Calculated properties

MACE-MPA-0 (machine-learned potential) run on Cu2GeSe3 (space group Cc) (remark: without LO-TO splitting) finished: highest phonon wavenumber at q = 0 (without LO–TO splitting) = 239 1/cm
EAM (force field) run on Ta2TiCo9 (space group P-3m1), +1.5% equibiaxial strain in (0001) (remark: without LO-TO splitting) finished: highest phonon wavenumber at q = 0 (without LO–TO splitting) = 325 1/cm
PET-MAD-S 1.6 (machine-learned potential) run on ScAuAg (space group I4mm), -2% uniaxial strain along [110] (remark: without LO-TO splitting) finished: highest phonon wavenumber at q = 0 (without LO–TO splitting) = 218 1/cm
HSE06 run on SrGa2Se2Te2 (space group Cccm) (remark: without LO-TO splitting) finished: highest phonon wavenumber at q = 0 (without LO–TO splitting) = 269 1/cm
PET-OMAD-S (machine-learned potential) run on In2BiSbS4 (space group P2/m) (remark: without LO-TO splitting) finished: highest phonon wavenumber at q = 0 (without LO–TO splitting) = 242 1/cm
r2SCAN run on BaLaAgS3 (space group Cmcm), under uniaxial strain of +3% in the [001] direction (remark: without LO-TO splitting) finished: highest phonon wavenumber at q = 0 (without LO–TO splitting) = 264 1/cm
MACE-MPA-0 (machine-learned potential) run on GeSiC (space group P3m1), under uniaxial strain of -3% in the [0001] direction (remark: without LO-TO splitting) finished: highest phonon wavenumber at q = 0 (without LO–TO splitting) = 673 1/cm
PBEsol run on FrKI2 (space group R-3m), +3% biaxial strain parallel to (0001), zero out-of-plane strain (remark: without LO-TO splitting) finished: highest phonon wavenumber at q = 0 (without LO–TO splitting) = 91 1/cm
PBEsol run on Rb2GaScO4 (space group P2/m), lattice parameters set to K2GaScO4 values (remark: without LO-TO splitting) finished: highest phonon wavenumber at q = 0 (without LO–TO splitting) = 579 1/cm
PET-MAD-S 1.6 (machine-learned potential) run on Ti6Ga2C (space group P4/mmm), under uniaxial strain of +1% in the [001] direction (remark: without LO-TO splitting) finished: highest phonon wavenumber at q = 0 (without LO–TO splitting) = 727 1/cm
PBEsol run on Ga5P2As2Sb (space group Imm2) (remark: without LO-TO splitting) finished: highest phonon wavenumber at q = 0 (without LO–TO splitting) = 345 1/cm
PET-OMAD-S+D3(BJ) (machine-learned potential) run on Mg2Al2Se3Te2 (space group P-3m1) (remark: without LO-TO splitting) finished: highest phonon wavenumber at q = 0 (without LO–TO splitting) = 468 1/cm
PBEsol run on Cd3PFI2 (space group Pm) (remark: without LO-TO splitting) finished: highest phonon wavenumber at q = 0 (without LO–TO splitting) = 342 1/cm
SevenNet-l3i5 (machine-learned potential) run on In2O3 (space group P6_3/mmc), under 2 GPa pressure (remark: without LO-TO splitting) finished: highest phonon wavenumber at q = 0 (without LO–TO splitting) = 578 1/cm; vs expt.: In2O3 (cubic bixbyite, Ia-3) at ambient pressure: highest zone-centre phonon 636.2 cm⁻¹ (single crystal, 10 K, Raman spectroscopy)
LDA run on anti-CdI2-type Ti2O, under uniaxial strain of -1% in the [1-100] direction (remark: without LO-TO splitting) finished: highest phonon wavenumber at q = 0 (without LO–TO splitting) = 534 1/cm
BEEF-vdW run on Na2AgAsO4 (space group I-4) (remark: without LO-TO splitting) finished: highest phonon wavenumber at q = 0 (without LO–TO splitting) = 728 1/cm
rVV10 run on Bi2Sb2S3Se3 (space group R3m) (remark: without LO-TO splitting) finished: highest phonon wavenumber at q = 0 (without LO–TO splitting) = 243 1/cm
vdW-DF2 run on K2ZnSe2 (space group Ibam) (remark: without LO-TO splitting) finished: highest phonon wavenumber at q = 0 (without LO–TO splitting) = 180 1/cm
HSE06 run on A15 V3Ir (space group Pm-3n), under uniaxial strain of -3% in the [001] direction (remark: without LO-TO splitting) finished: highest phonon wavenumber at q = 0 (without LO–TO splitting) = 350 1/cm
PET-OMAD-S (machine-learned potential) run on MgLaCu2 (space group Fm-3m), +3.6% biaxial strain parallel to (111), zero out-of-plane strain (remark: without LO-TO splitting) finished: highest phonon wavenumber at q = 0 (without LO–TO splitting) = 197 1/cm
HSE06 run on HgIn2Se2Te2 (space group C2) (remark: without LO-TO splitting) finished: highest phonon wavenumber at q = 0 (without LO–TO splitting) = 202 1/cm
r2SCAN run on Cu2O3 (space group Fdd2) (remark: without LO-TO splitting) finished: highest phonon wavenumber at q = 0 (without LO–TO splitting) = 646 1/cm
PBEsol run on rhombohedral Ni3C (remark: without LO-TO splitting) finished: highest phonon wavenumber at q = 0 (without LO–TO splitting) = 705 1/cm
LDA run on YNiHgGe2 (space group I-4m2), lattice parameters set to YNiHgSi2 values (remark: without LO-TO splitting) finished: highest phonon wavenumber at q = 0 (without LO–TO splitting) = 328 1/cm